Calculated properties

DFT-PBE run on ordered Ge₀.₅Si₀.₅O₂ (C2) (remark: doubtful) finished: directionally averaged hole effective mass (harmonic mean) = 3.605 m0
DFT-PBE run on KBiHf₂Se₆ (P4/mmm) (remark: doubtful) finished: average DOS within approximately ±0.2 eV of the Fermi level = 0.115 states/eV per atom
DFT (LDA) run on In₅Bi₃ (I4/mcm), -1% uniaxial strain along [110] finished: lattice constant a = 8.205 Å, c lattice constant = 12.80 Å, crystal density = 9.255 g/cm3, mean nearest-neighbour (NN) spacing = 3.155 Å, shortest center-to-vertex distance in the Bi coordination polyhedron = 3.101 Å, distance from Bi to its farthest first-shell neighbor = 3.541 Å; vs observed: unstrained In5Bi3 (I4/mcm): a = 8.544, c = 12.68 Å (X-ray powder diffraction)
PET-MAD-S 1.6 (machine-learned potential) run on rock-salt ZrN (Fm-3m) finished: incompressibility = 210 GPa; vs observed: bulk modulus 248 GPa
DFT (r2SCAN) run on Nb₃TiO₈ (Cmmm), -1.5% uniaxial strain along [010] finished: theoretical energy gap = 0.00 eV
rev-vdW-DF2 run on Ge2Ga2O5 (P-3m1), at 0.5 GPa finished: change in cell volume = -0.764 %
DFT-PBEsol run on Sr₂YInSe₅ (Cmc2₁) finished: crystal density = 5.334 g/cm3, mean nearest-neighbour (NN) spacing = 2.775 Å, lattice constant a = 4.148 Å, b lattice parameter = 18.08 Å, c lattice constant = 12.85 Å, average distance from the Sr site to its 8 nearest neighbors = 3.236 Å
DFT-PBE run on ordered BaZr₀.₅Ti₀.₅O₃ (Fm-3m), at 5 GPa finished: lattice constant a = 8.160 Å, crystal density = 6.232 g/cm3, mean nearest-neighbour (NN) spacing = 2.174 Å, shortest center-to-vertex distance in the Zr coordination polyhedron = 2.098 Å, distance from Zr to its farthest first-shell neighbor = 2.098 Å, change in cell volume = -2.946 %
DFT-PBEsol run on InScGaAlO₆ (R3), -0.75% uniaxial strain along [0001] finished: strain energy E_s = 0.518 meV per atom, applied uniaxial stress (σ > 0 for tension) = -1.833 GPa
DFT (LDA) run on CoNi₃GeSi₃ (Pm), at 1.5 GPa finished: average DOS within approximately ±0.2 eV of the Fermi level = 0.278 states/eV per atom
LDA (VWN) run on PtCoSi₂ (P4/mmm) finished: average DOS within approximately ±0.2 eV of the Fermi level = 0.607 states/eV per atom, mean carrier speed at the Fermi energy = 5.149 10⁵ m/s
DFT-PBE run on FeCoNi₆ (P4/mmm) finished: average DOS within approximately ±0.2 eV of the Fermi level = 1.256 states/eV per atom, spin polarization near E_F = -75.60 %, largest local spin magnetic moment μ_spin = 2.817 μ_B
DFT (r2SCAN) run on KLiH2S2 (P-4m2), at 4 GPa finished: electron band mass = 0.44 m0
TPSS run on HfZnO₃ (R32) finished: theoretical min. direct gap = 3.699 eV
DFT-PBE run on ordered LiTa₀.₅Nb₀.₅O₃ (P4/m) finished: Hill shear modulus = 99.02 GPa, polycrystalline Young's modulus (Hill) = 242.5 GPa, second-order elastic constant C11 = 237.4 GPa, second-order elastic constant C12 = 103.8 GPa, second-order elastic constant C13 = 50.19 GPa
PW91 run on RhIrO₄ (Cmmm) finished: volume per atom = 10.8 Å3/atom